Benchmark for C6H18Cl3InO3S3 (P-1)

Volume: calculated: r²SCAN+rVV10 11.42 Å³/atom | measured: 11.96 Å³/atom (90 K, diffraction)